HSE06 gives ordered Sr₀.₅Ca₀.₅O (space group No. 166) a computed electronic band gap of 4.9 eV.

HSE06 predicts that Li₆BeON₂ (space group No. 166) has a formation energy from the elements of -1.0 eV atom⁻¹.

HSE06 gives chalcopyrite LiGaTe₂ a computed electronic band gap of 2.5 eV. When it is measured, the band gap is 2.31 eV (chalcopyrite).

r2SCAN+rVV10 predicts that PbFe₂Se₄ (space group No. 97) has a crystal density of 6.04 g/cm^3 and a cohesive energy per atom of 3.82 eV atom⁻¹.

r2SCAN+U gives Cd2MnWO6 (space group R3) a V/N of 13 Å3/atom.

r2SCAN gives YPt₄Al₄ (space group No. 129) a net magnetization of 0.0 μB/atom.

r2SCAN+rVV10 predicts that NaCuZrS₃ (space group No. 63) has a formation energy from the elements of -1.4 eV atom⁻¹.

r2SCAN+U predicts that KV₃O₅ (space group No. 2) has a crystal density of 4.19 g/cm^3.

PBE predicts that TlLaSe₂ (space group No. 166) has a V/N of 33 Å3/atom.

PBE predicts that LiNiPtGa4 (space group P4/mmm) has a net magnetization of 0.0 μB/atom.

HSE06 gives NaLi2F3 (space group Cmc21) a formation energy from the elements of -3.0 eV atom⁻¹.

r2SCAN+rVV10 predicts that Gd2C (space group R-3m) has a max. atomic moment of 7.09 μB, a μ0M of 2.61 T, a magnitude of the spin polarisation of the Fermi-level density of states of 2 % and an E(lowest non-FM order) − E(FM) of 42 meV per magnetic atom. In experiments on it, the saturation moment per atom is 5.2 μB (anti-CdCl2-type layered rhombohedral, single crystal, 2 K, vibrating sample magnetometry).

r2SCAN+rVV10 gives Ta₅Ni₂OsSe₂ (space group No. 99) (remark: the magnetic order is undecided) a net magnetization of 0.1 μB/atom.

r2SCAN predicts that LiYSiO4 (space group Pnma) has a crystal density of 3.73 g/cm^3, an energy above the lowest-energy combination of other phases of 16 meV atom⁻¹ and a cohesive energy per atom of 6.36 eV atom⁻¹.

an optimally tuned hybrid (PBE-based) gives cubic K₂LiAlF₆ (space group No. 225) a computed direct–fundamental bandgap difference (optimally tuned hybrid functional) of 0.00 eV, a tuned SR EXX fraction of 46.7 % and a mean-square spread of the Wannier orbital chosen for optimal tuning of 0.68 Å².

r2SCAN gives LuThN₂ (space group No. 141) a bulk elastic modulus of 182 GPa.

r2SCAN predicts that LuAsO₄ (space group No. 141) has a net magnetization of 0.0 μB/atom.

r2SCAN+U predicts that Ca₂Fe₇O₁₁ (space group No. 2) has a crystal density of 5.06 g/cm^3 and an energy above the lowest-energy combination of other phases of 20 meV atom⁻¹.

r2SCAN predicts that ordered LaAs₀.₂₅P₀.₇₅ (space group No. 166) has a net magnetization of 0.0 μB/atom.

r2SCAN+rVV10 gives CsAlSiO₄ (space group No. 173) a G of 47 GPa and a Young's modulus E of 115 GPa.

r2SCAN predicts that Re₂MnB₂ (space group No. 71) has a crystal density of 14.79 g/cm^3, an energy above the lowest-energy combination of other phases of 123 meV atom⁻¹, a cohesive energy per atom of 6.37 eV atom⁻¹ and a total density of states (TDOS) at EF of 0.45 per eV per atom.

r2SCAN+U predicts that V₂O₃F (space group No. 63) has a net magnetization of 0.0 μB/atom.

r2SCAN predicts that Sr₂ScVO₆ (space group No. 12) has a V/N of 12 Å3/atom.

r2SCAN+rVV10 predicts that FrCuCl3 (space group C2/c) has a V/N of 27 Å3/atom.

PBE predicts that Os₃Rh (space group No. 221) has a net magnetization of 0.0 μB/atom.

r2SCAN+U predicts that MnFeO₃ (space group No. 33) has a crystal density of 5.30 g/cm^3 and an energy above the lowest-energy combination of other phases of 80 meV atom⁻¹. In experiments on MnFeO3 (bixbyite, Ia-3), the density is 5.032 g/cm³ (X-ray).

r2SCAN gives Ce₃ZrO₈ (space group No. 123) a net magnetization of 0.0 μB/atom.

r2SCAN+rVV10 predicts that BeP2O6 (space group P6222) has a net magnetization of 0.0 μB/atom.

r2SCAN gives Ra₃PbO₅ (space group No. 130) a V/N of 21 Å3/atom.

r2SCAN+rVV10 predicts that CsAgHgSe₂ (space group No. 67) has a V/N of 29 Å3/atom.

r2SCAN+U gives CsVO2 (space group I-42d) a V/N of 19 Å3/atom.

PBE gives K₂AgVSe₄ (space group No. 70) a V/N of 30 Å3/atom. As measured, it has a volume of 28.67 Å³/atom (diffraction).